Simulation summary

crystal, space group, system, theory, remark, result, lab value
hexagonal CsVCl3, P63/mmc, "(11-20) surface, 10.8 Å film", DFT-r2SCAN, not the ground state, EA 2.59 eV, -
Nb15In, "Pm-3m, cubic", "neutral interstitial nitrogen atom, supercell of 32 atoms, under niobium-rich conditions", SevenNet-0 (machine-learned potential), -, energy of formation -2.01 eV, -
Li2ZnSiS4 (100) surface, "I-4, tetragonal", 8.3-Å-thick slab, DFT-HSE06, -, surface energy 0.57 J m⁻², -
cubic zinc peroxide, -, "magnesium-for-zinc substitution, 12.5% Mg-doped", GW (G0W0 from r2SCAN), -, calculated width of the largest electronic gap close to EF 5.284 eV; calculated E_LUMO − E_HOMO 5.284 eV, "ZnO2 (Pa-3): band gap 4.5 eV (nanostructure, optical measurement)"
MoFeRh14, "P4/mmm, tetragonal", "neutral iron-on-rhodium antisite (site 4 of 5), 32-atom cell, chemical potentials of the pure elements", optPBE-vdW, doubtful: it includes the strain energy of another functional's geometry, energy of formation 0.10 eV, -
ordered TiTa0.5Nb0.5C2 (110) surface, "P4mm, tetragonal", 11.0-Å-thick slab, GAM, -, calculated energy gap 0.00 eV, -
LaSe2, C2/m, -, PBEsol+D3(BJ), -, calculated width of the largest electronic gap close to EF 1.260 eV; calculated E_LUMO − E_HOMO 1.260 eV, "LaSe2 (P21/c): band gap 1.06 eV (film, optical transmission)"
lithium permanganate, "Cmcm, orthorhombic", "neutral vacancy on the manganese sublattice, supercell size: 48 atoms", DFT-r2SCAN, -, "avg. 1NN radial relaxation around the defect (+ outward, − inward) -0.362 Å; maximum host-atom displacement Δr_max 0.918 Å", -
ordered SrMg0.8Zn0.2 (101) surface, "P4/mmm, tetragonal", 15.9-Å-thick slab, DFT-r2SCAN, doubtful: it includes the strain energy of another functional's geometry, surface energy 0.60 J m⁻², -
FeCo4, R-3m, "(0001) surface, 12.0 Å film", DFT-r2SCAN, -, calculated energy gap 0.00 eV, -
β-silicon nitride, "P63/m, hexagonal", "rhodium-for-silicon substitution, 1-in-18 replacement", DFT (LDA), doubtful: it includes the strain energy of another functional's geometry, substitution energy E_sub 7.48 eV, -
ordered InP0.5Sb0.5 (110) surface, "Amm2, orthorhombic", 3.6-Å-thick slab, DFT (LDA), doubtful: it includes the strain energy of another functional's geometry, surface energy 0.47 J m⁻², -
ScGeSb3Te7, "P3m1, trigonal", "zinc-for-antimony substitution (site 3 of 3), 1-in-9 replacement", B1WC, -, calculated width of the largest electronic gap close to EF 0.702 eV; calculated E_LUMO − E_HOMO 0.000 eV, -
sodium triniobate, "Pmmn, orthorhombic", "zirconium-for-niobium substitution (4-fold site), 1-in-12 replacement", DFT-HSE06, -, unit-cell edge length a 3.788 Å; b lattice parameter 8.746 Å; length of lattice vector c 10.40 Å; mean distance between the dopant and its 4 nearest neighbours 1.999 Å; relative change in volume per atom 0.679 %, -
Zn6S5Te, C2, -, DFT-r2SCAN, -, unit-cell edge length a 12.31 Å; b lattice parameter 5.506 Å; length of lattice vector c 7.798 Å, -
KAg2VO4, "I-42m, tetragonal", -, DFT-HSE06, -, calculated energy gap 2.79 eV, -
SrLa2 (10-11) surface, "P-3m1, trigonal", 12.4-Å-thick slab, DFT-HSE06, doubtful: it includes the strain energy of another functional's geometry, surface energy 0.60 J m⁻², -
copper indium diselenide, "C2, monoclinic", -, HSE06+D3(BJ), -, volume per atom 21.9 Å³/atom, CuInSe2 (I-42d): volume 24.26 Å³/atom (diffraction)
La2AuCu4Sn3, C222, "Cd substituting for Cu (site 1 of 3), 1 in 12", DFT-PBEsol, -, DOS near EF (about ±0.4 eV) 0.443 states/eV per atom, -
HfNiGe2 (100) surface, "Pmn21, orthorhombic", 7.8-Å-thick slab, DFT-r2SCAN, -, calculated energy gap 0.00 eV, -
V3Zn2N, "P4132, cubic", "neutral zinc-on-vanadium antisite, 24-atom cell, chemical potentials of the pure elements", BEEF-vdW, -, energy of formation 2.09 eV, -
SrMg2O3, Immm, "(100) surface, 6.7 Å film", DFT-HSE06, -, EA 1.82 eV, -
SrPdAgAs2 (100) surface, "P4/nmm, tetragonal", 6.6-Å-thick slab, DFT-r2SCAN, -, DOS near EF (about ±0.2 eV) 0.670 states/eV per atom, -
FeNi6Ge, P4/mmm, "Pt substituting for Fe, 1 in 4", optB86b-vdW, doubtful: it includes the strain energy of another functional's geometry, substitution energy E_sub 0.30 eV, -
LuH2O2Cl, "Pnma, orthorhombic", "sulfur-for-chlorine substitution, 1-in-8 replacement", DFT-HSE06, -, substitution energy E_sub 2.89 eV, -
KSmS2, "R-3m, rhombohedral", -, PBEsol+SOC, -, DOS near EF (about ±0.2 eV) 1.952 states/eV per atom; largest atomic spin magnetic moment 5.099 μ_B; maximum absolute site-resolved orbital moment m_orb 2.006 μ_B, -
PbGe2F6, "C2/m, monoclinic", "neutral vacancy on the fluorine sublattice (site 1 of 2), supercell size: 36 atoms", DFT-HSE06, -, calculated E_LUMO − E_HOMO 1.695 eV; total spin moment per cell 1 μ_B; largest atomic spin magnetic moment 0.083 μ_B, -
TiCo, "Cmcm, orthorhombic", -, r2SCAN+rVV10, -, E_f -0.31 eV/atom, "TiCo (Pm-3m): formation enthalpy -82.6 kJ/mol, or -0.428 eV/atom (298 K, direct synthesis calorimetry)"
GdCo2Ge2, "I4/mmm, tetragonal", "neutral vacancy on the cobalt sublattice, 30-atom cell, chemical potentials of the pure elements", MACE-MPA-0 (machine-learned potential), -, energy of formation 0.86 eV, -
ordered Mg0.75Zn0.25CN2, "C2, monoclinic", -, DFT-HSE06, -, crystal density 2.227 g/cm³; average nearest-neighbor distance 1.424 Å; unit-cell edge length a 10.56 Å; b lattice parameter 8.982 Å; length of lattice vector c 5.477 Å; β angle of the conventional unit cell 121.1 °, -
AlB2-type titanium diboride (10-11) surface, "P6/mmm, hexagonal", 12.1-Å-thick slab, HSE12s, -, DOS near EF (about ±0.2 eV) 0.186 states/eV per atom, -
AgP2BiSe6, "R-3, rhombohedral", "two-dimensional structure, 2-layer-thick film", r2SCAN+D3(BJ), -, EA 3.91 eV, -